First-principles data

When MgCd$_{3}$Zn$_{2}$S$_{6}$ in P3m1 is calculated with PBE+D3(BJ), the m$_{e}$* is 0.17 m₀.

When ZrMg$_{3}$ in Pm$\bar{3}$m is calculated with PBE, the density is 3.079 g/cm³, the average distance from each atom to its closest neighbor is 3.151 Å, the unit cell dimension a is 4.457 Å and the average Mg-site bond length (12 nearest neighbors) is 3.151 Å.

When zinc telluride ((110) plane strained biaxially by -1%) is calculated with PBEsol+D3(BJ), the elastic strain energy is 2.019 meV per atom and the average in-plane stress (σ$_{xx}$ + σ$_{yy}$)/2 (tensile > 0) is -1.045 GPa.

We ran r2SCAN on AlGaPAs in Pm and found that its theoretical minimum direct band gap is 1.758 eV.

When wurtzite cadmium oxide is calculated with PBEsol, the lowest optical-branch frequency at the BZ center (negative for an imaginary mode) is 54.50 cm⁻¹.

We ran r2SCAN+rVV10 on W$_{2}$Mo$_{2}$Se$_{3}$Te$_{5}$ in Pm (+0.5% uniaxial deformation along [010]) and found that its density of states within about 0.4 eV of the Fermi energy is 0.264 states/eV per atom, its elastic strain energy is 0.223 meV per atom and its uniaxial stress (+ tensile, − compressive) is 0.551 GPa.

We ran AM05 on LiYPCl in R3m and found that its reciprocal of the direction-averaged inverse hole effective mass is 1.543 m₀.

When LiHTaNbO6 in R3 is calculated with LDA (remark: doubtful: it includes the strain energy of another functional's geometry), the E$_{form}$ is -2.6 eV atom⁻¹.

When Ni$_{3}$Sn in Pmmn is calculated with rSCAN, the cell volume per atom is 13 Å^3/atom. In experiments on Ni3Sn (Fm-3m), the volume is 13.37 Å³/atom (diffraction).

When 2H-silver indium oxide (-3% equibiaxial strain in (0001), other strain components zero) is calculated with HSE06@PBE, the theoretical minimum direct band gap is 2.466 eV. As measured, unstrained AgInO2 (3-layer polytype, R-3m) has a smallest direct gap of 3.0 eV (powder, diffuse reflectance).

When Hg$_{8}$S$_{5}$Se$_{3}$ in P3m1 is calculated with Stillinger-Weber (force field), the cell volume per atom is 26 Å^3/atom.

When W3MoSe4Te4 in P3m1 is calculated with HSEsol, the theoretical band-gap energy is 0.6 eV.

When Cd$_{2}$HgF$_{6}$ in Immm ((100) plane strained biaxially by +2%) is calculated with LDA, the unit cell dimension a is 3.695 Å, the b-axis length is 5.475 Å, the cell parameter along the c axis is 11.59 Å, the density is 7.643 g/cm³, the average distance from each atom to its closest neighbor is 2.307 Å and the minimum distance from Cd to its nearest neighbors is 2.292 Å.

We ran PBE on CdPbSSe in R3m and found that its m$_{e}$* is 0.22 m₀.

When Sn$_{3}$SiO$_{8}$ in Pmmm ((010) plane strained biaxially by +1%) is calculated with HSEsol, the theoretical band-gap energy is 2.3 eV.

When Bi2O2Te in I4/mmm is calculated with PBEsol, the density is 9.651 g/cm³, the average distance from each atom to its closest neighbor is 2.549 Å, the unit cell dimension a is 3.968 Å, the cell parameter along the c axis is 12.62 Å and the average Te-site bond length (20 nearest neighbors) is 3.645 Å. In the lab, Bi2O2Te (I4/mmm) shows a = 3.98, c = 12.7 Å (tetragonal layered).